Calculated properties

PET-OMat-S (machine-learned potential) gives orthorhombic Al₆Mn in Cmcm (uniaxial strain ∥ [010]: -2.4%) an atomic volume of 15.1 Å³/atom.

PBEsol predicts that orthorhombic Co₄FePd₂Pt₃ in Pmm2 (external pressure of 5 GPa) has an atomic volume of 12.7 Å³/atom.

MS-B86bl predicts that NaCl-type cadmium telluride (under biaxial strain of +0.75% in the (110) plane) has an atomic volume of 28.2 Å³/atom. In the lab, unstrained CdTe (F-43m) shows a volume of 34.01 Å³/atom (diffraction).

PET-OMat-S (machine-learned potential) predicts that trigonal CaO₃Zn₂ in P3m1 (external pressure of 12 GPa) has an atomic volume of 12.8 Å³/atom.

rev-vdW-DF2 predicts that 3R-gallium(II) selenide (external pressure of 4.5 GPa) has an atomic volume of 22.3 Å³/atom. In the lab, GaSe (P63/mmc) at ambient pressure shows a volume of 24.13 Å³/atom (diffraction).

SevenNet-l3i5 (machine-learned potential) gives BaBi2Sc2Se7 in R32 an atomic volume of 42.8 Å³/atom.

LDA gives C3Si in Pmma (+1.5% biaxial strain in the (001) plane) an atomic volume of 8.1 Å³/atom.

r²SCAN gives K2NiF4-type MoO₄Sr₂ an atomic volume of 14.1 Å³/atom.

r²SCAN gives rock-salt tin(II) sulfide an atomic volume of 24.5 Å³/atom. Experimentally, SnS (Fm-3m) has a volume of 24.39 Å³/atom (diffraction).

HSE06 predicts that trigonal Al₆AsNP₄ in P3m1 (external pressure of 4 GPa) has an atomic volume of 18.3 Å³/atom.

Stillinger-Weber (force field) predicts that Cd5Zn2Se3Te4 in R3m has an atomic volume of 29.6 Å³/atom.

r²SCAN gives tetragonal Bi₂GeHg in I4̄2d (uniaxial strain ∥ [110]: +1.6%) an atomic volume of 35.3 Å³/atom.

r2SCAN+D4 gives rhombohedral Ag₂S₃ in R3̄m an atomic volume of 17.6 Å³/atom.

WC gives LaSb2O4Cl in P4/mmm an atomic volume of 16.2 Å³/atom.

PBEsol gives HfCSi2O8 in P3 an atomic volume of 15.1 Å³/atom.

MS-PBEl gives cubic GeTa₇ in Pm3̄ an atomic volume of 17.5 Å³/atom.

r²SCAN gives CuZn7 in Fm-3m an atomic volume of 13.7 Å³/atom.

PBEsol predicts that tetragonal Cl₂FSn in I4/mmm has an atomic volume of 29.1 Å³/atom.

HSEsol predicts that monoclinic Cu₂Si₂Zn in C2/m (under biaxial strain of -2% in the (001) plane) has an atomic volume of 14.1 Å³/atom.

PBEsol predicts that trigonal Ca₅O₁₅Sb₃Ta in P3m1 has an atomic volume of 12.7 Å³/atom.

HSE06 predicts that tetragonal Ag₃CdTi₄Zr₄ in I4mm has an atomic volume of 19.4 Å³/atom.

PET-OMAD-S+D3(BJ) (machine-learned potential) gives C7H11NO4 in P21 an atomic volume of 7.8 Å³/atom. Measurements on it find a volume of 8.09 Å³/atom (100 K, diffraction).

vdW-DF-cx predicts that hexagonal Al₂Au₃La in P6/mmm has an atomic volume of 20.0 Å³/atom.

r²SCAN predicts that orthorhombic GaPb₃Pd₂ in Fmm2 has an atomic volume of 21.9 Å³/atom.

HSE06 predicts that orthorhombic Cd₂Cs₂KMg₂RbSb₄ in Fmm2 (uniaxial strain ∥ [100]: +1.2%) has an atomic volume of 35.8 Å³/atom.

PBEsol gives rhombohedral LuOSi in R3̄m an atomic volume of 16.0 Å³/atom.

PBE0 predicts that InAlPSb in P-4m2 has an atomic volume of 27.1 Å³/atom.

MACE-MPA-0 (machine-learned potential) gives triclinic Ag₄GeS₆Si in P1 (uniaxial strain ∥ [100]: +2%) an atomic volume of 22.5 Å³/atom.

PBEsol predicts that hexagonal GeIr₃Mn₂ in P6₃/mmc (remark: not the ground state) has an atomic volume of 15.1 Å³/atom.

r2SCAN+SOC gives rhombohedral AgCu₂In₄ in R3̄m an atomic volume of 20.7 Å³/atom.

SevenNet-0 (machine-learned potential) predicts that orthorhombic Pt₁₄TiV in Imm2 has an atomic volume of 15.5 Å³/atom.

rVV10 predicts that cubic AuHf₃N in Pm3̄m (under biaxial strain of -1% in the (110) plane) has an atomic volume of 17.3 Å³/atom.